Simulation summary

Na₂MnGe₂Se₆ (I4/mcm, tetragonal); DFT (PBE); heat of formation -0.58 eV atom⁻¹
RhSi (P21/c); HSE06+D3; heat of formation -1.14 eV atom⁻¹; vs experimental value: RhSi (P213): formation enthalpy = -122.17 kJ/mol, or -0.63312 eV/atom
SnGeS3 (P21/c); r2SCAN+rVV10; volume per atom 24.5 Å³ per atom; vs experimental value: volume = 24.47 Å³/atom (diffraction)
La₂S₃ (Pnma, orthorhombic); BLYP; heat of formation -2.28 eV atom⁻¹; vs experimental value: formation enthalpy = -1184.1 kJ/mol, or -2.4545 eV/atom (rhomb, 298 K)
rocksalt RbF; r2SCANh; volume per atom 22.2 Å³ per atom; vs experimental value: volume = 22.43 Å³/atom (diffraction)
δ-TiH₂ (Fm3̄m, cubic); BLYP; magnetic moment 0.00 μ_B/atom
MnP-type CrAs; DFT (PBEsol); cell length a 5.445 Å; b-axis length 3.538 Å; c 6.007 Å; vs experimental value: a = 3.49 Å (oP8, on the paper's own axes)
EuZn₂P₂ (P3̄m1, trigonal); revPBE; cell length a 4.121 Å; c 6.938 Å; vs experimental value: a = 4.085, c = 7.002 Å (trigonal anti-La2O3 (CaAl2Si2) type, single crystal, 213 K, single-crystal X-ray diffraction)
Tl₃PS₄ (Pnma, orthorhombic); AM05; volume per atom 27.7 Å³ per atom; vs experimental value: volume = 26.53 Å³/atom (diffraction)
Li₃Al₂ (R3̄m, rhombohedral); rev-vdW-DF2; volume per atom 16.0 Å³ per atom
rutile MnF₂ (P4₂/mnm, tetragonal); BEEF-vdW; elastic constant C33 146 GPa; elastic constant C44 27.1 GPa; elastic constant C66 61.0 GPa; vs experimental value: C33 = 169.1 GPa (single crystal, 200 K, ultrasonic velocity), C44 = 30.9 GPa (295 K, average of earlier room-temperature measurements), C66 = 72.08 GPa (rutile, single crystal, 300 K, ultrasonic velocity)
Heusler Co2TiAl (Fm-3m); DFT (PBE); cell length a 5.832 Å; vs experimental value: a = 5.85 Å (powder X-ray diffraction)
zinc-blende AlP (F-43m); r2SCANh; modulus of elasticity in shear (isotropic) 52.5 GPa; isotropic modulus of elasticity E 132 GPa; isotropic Poisson ratio ν 0.260; elastic constant C11 140 GPa; elastic constant C12 67.9 GPa; elastic constant C13 67.9 GPa
CaF2 (Fm-3m); r2SCAN+rVV10; elastic constant C33 176 GPa; elastic constant C44 36.6 GPa; elastic constant C66 36.6 GPa; vs experimental value: C44 = 33.92 GPa (single crystal), C66 = 33.8 GPa (fluorite, single crystal)
HfAu₃ (Pmmn, orthorhombic); MS2; volume per atom 17.4 Å³ per atom
ZrW2O8 (P213); HSE06 hybrid DFT; heat of formation -2.52 eV atom⁻¹